First-principles data

cubic perovskite cesium manganese fluoride | LDA+U | magnetic moment per atom: 0.00 Bohr magnetons per atom
Co3Zn2O8 in P63mc, +1% biaxial strain in the (0001) plane, other dimensions held | r²SCAN | magnetic moment per atom: 0.23 Bohr magnetons per atom
rhombohedral Ti₃GaO₆ in R3 | PBEsol | magnetic moment per atom: 0.07 Bohr magnetons per atom
PdCoB in Fmmm | PBE | magnetic moment per atom: 0.35 Bohr magnetons per atom
Ca2Cr2O5 in Pbam, -2% biaxial strain in the (001) plane | r²SCAN (remark: not the ground state) | magnetic moment per atom: 0.67 Bohr magnetons per atom
trigonal Cu₂AgF₃ in P-3m1 | PBE | magnetic moment per atom: 0.00 Bohr magnetons per atom
Ni2GeO4 in Fd-3m, -0.75% biaxial strain in the (001) plane | PBEsol | magnetic moment per atom: 0.57 Bohr magnetons per atom
ZrCrN2 in P-3m1, on the lattice of ZrMoN2 | HSE06 | magnetic moment per atom: 0.66 Bohr magnetons per atom
cubic FeCoPd₂ in Fm-3m, in the FeCoNi₂ lattice | PBEsol | magnetic moment per atom: 1.21 Bohr magnetons per atom
GdRh3B in Pm-3m, -3.6% uniaxial strain along [001] | PBE | magnetic moment per atom: 1.38 Bohr magnetons per atom [experiment: unstrained GdRh3B (cubic perovskite, Pm-3m): saturation moment per atom = 1.384 μB (powder, in a saturating field, SQUID magnetometry)]
trigonal MoCoNi in P3m1 | r²SCAN (remark: doubtful) | magnetic moment per atom: 0.66 Bohr magnetons per atom
Hf3TaFe8 in P3m1 | PBE | magnetic moment per atom: 0.98 Bohr magnetons per atom